First-principles data

- Bi$_{2}$CaO$_{9}$Sb$_{2}$ in Fmm2: HSE06 theoretical least direct gap 2.86 eV
- MgSnF4 in P-1: the Bethe-Salpeter equation (on r2SCAN's bands) binding energy of the lowest singlet exciton by the Bethe-Salpeter equation 1.163 eV, height of the first bright exciton above the lowest singlet 0.000 meV, total oscillator strength of the first bright exciton 5.42 per nm³, best-polarised oscillator strength of the first bright exciton 16.3 per nm³, height of the lowest singlet exciton above the lowest triplet 838.1 meV
- Na2BaUOS4 in P4/mmm: HSE06 theoretical least direct gap 1.14 eV
- tetragonal BaO2 in I4/mmm: r2SCAN density 5.65 g/cm³, energy above competing phases -208 meV/atom, cohesive energy 4.66 eV/atom; vs observed: density = 5.43 g/cm³ (tetragonal)
- Cl$_{3}$Pd in Immm: r2SCAN+rVV10 (remark: the magnetic order is undecided) largest atomic moment 0.18 μB, magnetisation 0.02 T, lead of parallel spins over the best other order 1 meV per magnetic atom
- O$_{6}$Sc$_{2}$W in P4$_{2}$/mnm: r2SCAN net moment 0.00 μB/atom
- BiNa$_{3}$O$_{4}$ in P2/c: the Wannier-Mott model (on r2SCAN's masses and permittivity) radius of the exciton by the Wannier-Mott model 5.2 Å, binding energy of the exciton by the Wannier-Mott model 0.380 eV
- Sr6PdCd2 in P-62m: r2SCAN, from the optical spectrum plasma energy of the free electrons 2.52 eV
- CNNb$_{2}$ in R$\bar{3}$m: PBEsol logarithmic mean energy of the phonons that couple 26.1 meV, London penetration depth without defects 38 nm, coherence length without defects 74 nm, spread of the superconducting gap over the Fermi surface 28 %, product of λ and the phonons' mean square energy 954 meV²
- CIn$_{7}$Nb$_{2}$ in P$\bar{3}$m1: r2SCAN width of the hyperbolic range of photon energy 0.00 eV, chroma C* 1, lightness L* 92, redness a* 0.00, yellowness b* 1, least plasma energy over polarisations 3.44 eV
- Ca$_{2}$O$_{6}$PdTi in C2/m: r2SCAN, of the electrons alone, at long wavelengths refractive index 2.546, birefringence 0.474
- Li2BiSb in P4/mmm: r2SCAN net moment 0.00 μB/atom
- DyNiSb in F$\bar{4}$3m: r2SCAN density 9.07 g/cm³, energy above competing phases -93 meV/atom
- Y2CTe in R-3m: HSE06 theoretical band gap 0.00 eV
- RbAuBrCl2 in C2/m: r2SCAN+rVV10 with independent particles and HSE06's gap, where absorption reaches 1 per μm (remark: by direct transitions alone, 0.09 eV above the indirect gap) photon energy at which absorption reaches 1 per μm 1.22 eV
- vacancy-ordered double perovskite Br$_{6}$Rb$_{2}$Ti: r2SCAN with spin-orbit coupling band gap with spin-orbit coupling in r2SCAN 1.61 eV
- BaRa$_{4}$ in I4/m: r2SCAN density 4.88 g/cm³, cohesive energy 1.58 eV/atom
- MgZnSi2O6 in R-3: r2SCAN electronic permittivity 2.38
- Ag$_{2}$Al$_{5}$Li in R$\bar{3}$m: r2SCAN phonon-limited resistivity at 300 K 9.1 μΩ cm
- CuInO$_{4}$Zr in R3m: r2SCAN theoretical band gap 0.00 eV
- BNa$_{3}$O$_{3}$ in P2$_{1}$/c: r2SCAN volume 11.9 Å³/atom; vs observed: volume = 12.18 Å³/atom (diffraction)
- GeO$_{4}$Ti in Cmmm, temperature: 300: Boltzmann equation in r2SCAN mean lattice thermal conductivity at 300 K by the Boltzmann equation in r2SCAN 19.53 W/(m K)
- BaCl$_{3}$Li in Imma: r2SCAN static permittivity 13.6
- NaCu3Se2 in C2/m: r2SCAN net moment 0.00 μB/atom